Simulation summary

With GGA-PBE, we obtain for tetragonal SmB₅P (P4mm, #99) (uniaxial [001] strain of +3.6%) an a of 4.215 angstrom, a cell length c of 4.699 angstrom, a mass per unit volume of 4.682 g/cm³, an average distance from each atom to its closest neighbor of 1.871 angstrom, a shortest P–X distance (X in the first shell) of 1.908 angstrom and a longest P–neighbour distance in the first coordination sphere of 2.062 angstrom. Calculations on Ru4Ge3Si (R3) (-1.5% biaxial strain in the (0001) plane) with GGA-PBE yield an a of 6.795 angstrom, a cell length c of 8.408 angstrom, a mass per unit volume of 9.634 g/cm³, an average distance from each atom to its closest neighbor of 2.443 angstrom, a shortest Si–X distance (X in the first shell) of 2.440 angstrom and a longest Si–neighbour distance in the first coordination sphere of 2.451 angstrom. With GGA-PBEsol, we obtain for AgInV2O6 (P4/mmm) an a of 3.758 angstrom, a cell length c of 7.554 angstrom, a mass per unit volume of 6.547 g/cm³, an average distance from each atom to its closest neighbor of 2.027 angstrom, a shortest V–X distance (X in the first shell) of 1.841 angstrom and a longest V–neighbour distance in the first coordination sphere of 1.936 angstrom. With GGA-PBE, we obtain for rhombohedral AlBP₂ (R3m, #160) an a of 3.537 angstrom, a cell length c of 17.93 angstrom, a mass per unit volume of 2.557 g/cm³ and an average distance from each atom to its closest neighbor of 2.090 angstrom. With GGA-PBE, we obtain for δ3-MoN ((0001) biaxial strain, ε = -0.5%) an a of 5.724 angstrom, a cell length c of 5.677 angstrom, a mass per unit volume of 9.066 g/cm³, an average distance from each atom to its closest neighbor of 2.146 angstrom, a shortest N–X distance (X in the first shell) of 2.130 angstrom and a longest N–neighbour distance in the first coordination sphere of 2.226 angstrom. Measurements on unstrained MoN (P63mc) find a = 5.737, c = 5.619 Å (powder, neutron diffraction). Measurements on unstrained MoN (phase not stated) find a density of 9180 kg/m³, or 9.18 g/cm³. With GGA-PBEsol, we obtain for rhombohedral magnesium bismuth titanium oxide (MgBi₂TiO₆) (R3̄, #148) ((0001) biaxial strain, ε = +1.5%) an a of 5.720 angstrom, a cell length c of 13.24 angstrom, a mass per unit volume of 7.785 g/cm³, an average distance from each atom to its closest neighbor of 2.072 angstrom, a shortest Ti–X distance (X in the first shell) of 1.971 angstrom and a longest Ti–neighbour distance in the first coordination sphere of 1.971 angstrom. Calculations on monoclinic strontium zirconium ruthenium oxide (Sr₂ZrRuO₆) (C2/m, #12) (uniaxial [001] strain of -2.4%) with GGA-PBE yield an a of 9.856 angstrom, a lattice constant b of 5.786 angstrom, a cell length c of 5.621 angstrom, a mass per unit volume of 5.838 g/cm³, an average distance from each atom to its closest neighbor of 2.112 angstrom and a shortest O–X distance (X in the first shell) of 1.988 angstrom. Calculations on rhombohedral Pb₇Ge₃Sn₄ (R3m, #160) (P = 1.5 GPa) with r²SCAN yield an a of 4.569 angstrom, a cell length c of 79.96 angstrom, a mass per unit volume of 7.386 g/cm³, an average distance from each atom to its closest neighbor of 2.780 angstrom and a mean bond length between the Pb site and its 4 nearest neighbours of 2.856 angstrom. Calculations on monoclinic copper cadmium hafnium oxide (Cu₂CdHfO₄) (C2/m, #12) ((001) biaxial strain, ε = +3%) with GGA-PBE yield an a of 12.19 angstrom, a lattice constant b of 3.407 angstrom, a cell length c of 5.958 angstrom, a mass per unit volume of 6.698 g/cm³, an average distance from each atom to its closest neighbor of 1.957 angstrom and a shortest Hf–X distance (X in the first shell) of 2.086 angstrom. Calculations on rhombohedral CdZnSeTe (R3m, #160) ((0001) biaxial strain, ε = -0.8%) with GGA-PBE yield an a of 4.333 angstrom, a cell length c of 21.48 angstrom, a mass per unit volume of 5.483 g/cm³, an average distance from each atom to its closest neighbor of 2.571 angstrom, a shortest Te–X distance (X in the first shell) of 2.660 angstrom and a longest Te–neighbour distance in the first coordination sphere of 2.842 angstrom. With r²SCAN, we obtain for InCu3O2 (Cmme) an a of 5.882 angstrom, a lattice constant b of 6.376 angstrom, a cell length c of 9.665 angstrom, a mass per unit volume of 6.184 g/cm³ and an average distance from each atom to its closest neighbor of 1.910 angstrom. Calculations on GeC (P3m1) (-1.5% biaxial strain in the (0001) plane) with r²SCAN yield an a of 3.178 angstrom, a cell length c of 13.26 angstrom, a mass per unit volume of 6.062 g/cm³, an average distance from each atom to its closest neighbor of 1.954 angstrom, a shortest Ge–X distance (X in the first shell) of 1.954 angstrom and a longest Ge–neighbour distance in the first coordination sphere of 1.982 angstrom. Calculations on trigonal AlB₃N₄ (P3m1, #156) ((112̄0) biaxial strain, ε = +1%) with GGA-PBE yield an a of 2.724 angstrom, a cell length c of 9.067 angstrom, a mass per unit volume of 3.313 g/cm³, an average distance from each atom to its closest neighbor of 1.600 angstrom, a shortest N–X distance (X in the first shell) of 1.539 angstrom and a longest N–neighbour distance in the first coordination sphere of 1.673 angstrom. With r²SCAN, we obtain for IrO2 (P42/mnm) (-1% uniaxial strain along [001]) an a of 4.503 angstrom, a cell length c of 3.130 angstrom, a mass per unit volume of 11.73 g/cm³, an average distance from each atom to its closest neighbor of 1.958 angstrom, a shortest Ir–X distance (X in the first shell) of 1.958 angstrom and a longest Ir–neighbour distance in the first coordination sphere of 1.988 angstrom. When unstrained IrO2 (C4 (rutile) type, P42/mnm) is measured, a = 4.5, c = 3.15 Å. When unstrained IrO2 (tetragonal, P42/mnm) is measured, the density is 11.7 g/cm³ (298 K). With GGA-PBEsol, we obtain for HfSnO4 (P-421m) an a of 4.793 angstrom, a cell length c of 6.430 angstrom, a mass per unit volume of 8.120 g/cm³ and an average distance from each atom to its closest neighbor of 2.066 angstrom. Calculations on tetragonal BaSrNbTiO₆ (P4mm, #99) ((001) biaxial strain, ε = +2.4%) with GGA-PBEsol yield an a of 4.097 angstrom, a cell length c of 7.888 angstrom, a mass per unit volume of 5.790 g/cm³, an average distance from each atom to its closest neighbor of 2.156 angstrom, a shortest O–X distance (X in the first shell) of 1.932 angstrom and a longest O–neighbour distance in the first coordination sphere of 2.049 angstrom. With GGA-PBEsol, we obtain for tetragonal lithium copper indium selenide (LiCuIn₂Se₄) (I4̄, #82) an a of 5.831 angstrom, a cell length c of 11.72 angstrom, a mass per unit volume of 5.135 g/cm³, an average distance from each atom to its closest neighbor of 2.468 angstrom, a shortest In–X distance (X in the first shell) of 2.600 angstrom and a longest In–neighbour distance in the first coordination sphere of 2.606 angstrom. With GGA-PBE, we obtain for LaVO3 (Pnma) (+1% biaxial strain in the (001) plane) an a of 5.650 angstrom, a lattice constant b of 7.962 angstrom, a cell length c of 5.494 angstrom, a mass per unit volume of 6.392 g/cm³, an average distance from each atom to its closest neighbor of 2.095 angstrom and a shortest O–X distance (X in the first shell) of 2.012 angstrom. Experimentally, LaVO3 (perovskite, Pnma) has a = 7.842 Å (doubled cubic or pseudocubic cell, 8 ABX3 formulas, on the paper's own axes). Calculations on monoclinic tantalum niobium oxide (Ta₃NbO₁₀) (Pm, #6) (uniaxial [001] strain of +0.5%) with GGA-PBE yield an a of 6.849 angstrom, a lattice constant b of 3.885 angstrom, a cell length c of 7.774 angstrom, a mass per unit volume of 6.668 g/cm³, an average distance from each atom to its closest neighbor of 1.943 angstrom and a shortest O–X distance (X in the first shell) of 1.871 angstrom. Calculations on PbSnSSe (P4/mmm) with GGA-PBE yield an a of 4.264 angstrom, a cell length c of 6.056 angstrom, a mass per unit volume of 6.589 g/cm³ and an average distance from each atom to its closest neighbor of 3.015 angstrom. Calculations on scheelite-type LuVO4 (I41/a) with GGA-PBEsol yield an a of 4.963 angstrom, a cell length c of 10.95 angstrom, a mass per unit volume of 7.138 g/cm³ and an average distance from each atom to its closest neighbor of 1.822 angstrom. In experiments on LuVO4 (zircon type, I41/amd), the density is 6.23 g/cm³. With GGA-PBEsol, we obtain for tetragonal strontium titanium ruthenium oxide (Sr₃TiRuO₇) (I4mm, #107) ((110) biaxial strain, ε = -1.5%) an a of 3.862 angstrom, a cell length c of 20.07 angstrom, a mass per unit volume of 5.811 g/cm³, an average distance from each atom to its closest neighbor of 2.078 angstrom, a shortest O–X distance (X in the first shell) of 1.931 angstrom and a longest O–neighbour distance in the first coordination sphere of 2.011 angstrom. Calculations on a 2D sheet of iron tantalum selenide (FeTaSe₄) (uniaxial strain ε_xx = +1.2%, x ∥ shortest lattice vector) with GGA-PBE yield an a of 3.465 angstrom, a lattice constant b of 5.643 angstrom, an average distance from each atom to its closest neighbor of 2.457 angstrom, a geometric thickness (center to center of the outermost atoms) of 3.348 angstrom, a shortest Fe–X distance (X in the first shell) of 2.430 angstrom and a longest Fe–neighbour distance in the first coordination sphere of 2.448 angstrom. With GGA-PBE, we obtain for magnesium oxide (MgO) an a of 4.254 angstrom, a mass per unit volume of 3.479 g/cm³ and an average distance from each atom to its closest neighbor of 2.127 angstrom. Measurements on it find a = 4.213 Å (bulk) and a density of 3583 kg/m³ (periclase). Calculations on orthorhombic intermetallic Ti₂W₃ (Fmmm, #69) ((010) biaxial strain, ε = -2.25%) with r²SCAN yield an a of 3.102 angstrom, a lattice constant b of 4.611 angstrom, a cell length c of 21.83 angstrom, a mass per unit volume of 13.77 g/cm³, an average distance from each atom to its closest neighbor of 2.662 angstrom and a shortest W–X distance (X in the first shell) of 2.651 angstrom. Calculations on monoclinic zirconium titanium silicide (ZrTi₃Si₄) (Pm, #6) (P = 8 GPa) with r²SCAN yield an a of 5.012 angstrom, a lattice constant b of 3.623 angstrom, a cell length c of 6.526 angstrom, a mass per unit volume of 4.865 g/cm³, an average distance from each atom to its closest neighbor of 2.469 angstrom and a shortest Ti–X distance (X in the first shell) of 2.525 angstrom. With GGA-PBEsol, we obtain for half-Heusler HfNiSi an a of 5.734 angstrom, a mass per unit volume of 9.344 g/cm³, an average distance from each atom to its closest neighbor of 2.483 angstrom, a shortest Hf–X distance (X in the first shell) of 2.483 angstrom and a longest Hf–neighbour distance in the first coordination sphere of 2.483 angstrom. With r²SCAN, we obtain for orthorhombic Ca₂OF₂ (Cmmm, #65) an a of 3.549 angstrom, a lattice constant b of 13.36 angstrom, a cell length c of 3.030 angstrom, a mass per unit volume of 3.102 g/cm³, an average distance from each atom to its closest neighbor of 2.303 angstrom and a shortest Ca–X distance (X in the first shell) of 2.210 angstrom. With GGA-PBEsol, we obtain for tetragonal intermetallic V₂Al₅ (P4/mbm, #127) ((001) biaxial strain, ε = +0.5%) an a of 8.997 angstrom, a cell length c of 2.689 angstrom, a mass per unit volume of 3.614 g/cm³, an average distance from each atom to its closest neighbor of 2.672 angstrom, a shortest Al–X distance (X in the first shell) of 2.649 angstrom and a longest Al–neighbour distance in the first coordination sphere of 2.937 angstrom. Calculations on monoclinic Pb₆SSe₅ (C2/m, #12) with GGA-PBE yield an a of 7.572 angstrom, a lattice constant b of 13.12 angstrom, a cell length c of 7.573 angstrom, a mass per unit volume of 7.821 g/cm³, an average distance from each atom to its closest neighbor of 3.058 angstrom and an angle between the a and c axes of the conventional cell of 109.5 degrees. With GGA-PBEsol, we obtain for hexagonal potassium silver telluride (K₅AgTe₃) (P6̄2m, #189) an a of 9.351 angstrom, a cell length c of 4.988 angstrom, a mass per unit volume of 3.017 g/cm³, an average distance from each atom to its closest neighbor of 3.111 angstrom, a shortest K–X distance (X in the first shell) of 3.325 angstrom and a longest K–neighbour distance in the first coordination sphere of 3.595 angstrom. With rev-vdW-DF2, we obtain for orthorhombic GaBNSb (Pmm2, #25) (P = 1.5 GPa) an a of 2.681 angstrom, a lattice constant b of 3.148 angstrom, a cell length c of 7.720 angstrom, a mass per unit volume of 5.513 g/cm³, an average distance from each atom to its closest neighbor of 1.917 angstrom and a shortest Sb–X distance (X in the first shell) of 2.528 angstrom.